proustite (silver thioarsenite) by DFT (LDA) → calculated direct band gap 1.464 eV [measured: smallest direct gap 2.17 eV (optical absorption)]
tetragonal Mg4S2SeTe [P-4m2] by DFT (r2SCAN) → ΘD (elastic) 279.1 K
orthorhombic PbCaSr [Pnma] by DFT (LDA) → volume per atom 33.2 A^3/atom [measured: volume 35.84 Å³/atom (diffraction)]
hexagonal GaAgSc [P-6m2] by revTPSS → volume per atom 17.9 A^3/atom
hexagonal MoMn2N [P-6m2] by N12 → density of electronic states g(E) within roughly 0.2 eV on either side of the Fermi level 0.984 states/eV per atom, mean magnitude of the group velocity on the Fermi surface 2.202 10⁵ m/s, spin polarization ratio near the Fermi energy -5.01 %, maximum spin magnetic moment on a single atom 0.302 μB
Cu2VGaO4 [P-6m2] by DFT (PBEsol) → magnetization M 0.25 Bohr magnetons per atom
PdAg2F5 [C2/m] by vdW-DF-cx → density of electronic states g(E) within roughly 0.2 eV on either side of the Fermi level 0.148 states/eV per atom
tetragonal Y2O [I41/amd] by DFT (PBEsol) → density of electronic states g(E) within roughly 0.2 eV on either side of the Fermi level 0.689 states/eV per atom
cubic ReSTe [F-43m], under biaxial strain of +1% in the (111) plane by PET-OMat-S (machine-learned potential) → strain energy per atom 2.050 meV per atom, direction-averaged in-plane stress σip (positive for tension) 1.501 GPa
cubic Al2Ir [Fm-3m], uniaxially strained by -1% along [111] by CHGNet 0.3.0 (machine-learned potential) → strain energy per atom 0.085 meV per atom, tension-positive uniaxial stress -0.283 GPa
orthorhombic Sr3GeH2 [Cmcm] by PET-OMat-S (machine-learned potential) → bulk modulus K 28 GPa
monoclinic SnAl2ZnN4 [Pm] by SOGGA11 (remark: without LO-TO splitting) → highest optical phonon frequency at Γ 734 cm^-1
Hg5SSeTe3 [R3m], -0.8% biaxial strain in the (0001) plane by SOGGA → strain energy per atom 0.997 meV per atom, direction-averaged in-plane stress σip (positive for tension) -0.630 GPa
Ti3Sn [Cmcm] by PET-MAD-S 1.6 (machine-learned potential) → E_form -0.33 eV/atom
trigonal ZrCaN2O8 [P-3] by DFT (PBEsol) → E_form -1.39 eV/atom
CaCuZnGe2 [I-4m2] by hybrid DFT (HSE06) → bulk modulus K 73 GPa
TiMoCo4Ag2 [P-4m2] by DFT (LDA) → density of electronic states g(E) within roughly 0.2 eV on either side of the Fermi level 0.570 states/eV per atom
monoclinic C4Cl6 [C2/m] by HSE06+D3 → maximum first-shell bond length around chlorine 1.769 Å
cubic PtCo4Ti [F-43m] by PBEsol+SOC → calculated bandgap 0.00 eV
trigonal In2Cu3 [P-3m1], in the Ni3In2 lattice by DFT (LDA) → density of electronic states g(E) within roughly 0.2 eV on either side of the Fermi level 0.230 states/eV per atom
monoclinic Ti3Cu8 [C2/m] by DFT (r2SCAN) → E_form -0.05 eV/atom
Mo3S4 [R-3] by DFT (LDA) (remark: doubtful: it includes the strain energy of another functional's geometry) → E_form -0.87 eV/atom
rhombohedral MoCu2Cl6 [R-3], (0001) in-plane biaxial strain of +1.5%, no out-of-plane cell relaxation by DFT (LDA) → density of electronic states g(E) within roughly 0.2 eV on either side of the Fermi level 0.493 states/eV per atom, spin polarization ratio near the Fermi energy 99.99 %, maximum spin magnetic moment on a single atom 1.645 μB
cubic SnPo [F-43m] by hybrid DFT (HSE06) (remark: without LO-TO splitting) → highest optical phonon frequency at Γ 99 cm^-1
rhombohedral GaAgMgBa [R3m], P = 1.5 GPa by DFT (PBEsol) → calculated bandgap 0.00 eV
monoclinic Ag2Cd2Pt [Cm] by AM05 → density of electronic states g(E) within roughly 0.2 eV on either side of the Fermi level 0.312 states/eV per atom
Cs2NaMnH6 [P-3m1] by MACE-MPA-0 (machine-learned potential) → second-order elastic constant C44 4.37 GPa, νH 0.315, vL (polycrystal) 3.339 km s⁻¹, transverse elastic wave velocity in the polycrystal 1.737 km s⁻¹, ΘD (elastic) 217.6 K
hexagonal AlBa6SbAs [P-6] by DFT (r2SCAN) → density of electronic states g(E) within roughly 0.2 eV on either side of the Fermi level 0.756 states/eV per atom
rhombohedral FeRe3Hf2 [R-3m] by DFT (r2SCAN) → volume per atom 16.5 A^3/atom
tetragonal Al2CoPd2MnTi2 [P-4m2] by DFT (PBEsol) → density of electronic states g(E) within roughly 0.2 eV on either side of the Fermi level 0.615 states/eV per atom, spin polarization ratio near the Fermi energy -9.00 %
monoclinic CdAl3La4 [C2/m] by PET-OMAD-S (machine-learned potential) (remark: without LO-TO splitting) → highest optical phonon frequency at Γ 291 cm^-1
Ta8Ru3Cu [P4/mmm] by DFT (PBEsol) → E_form -0.17 eV/atom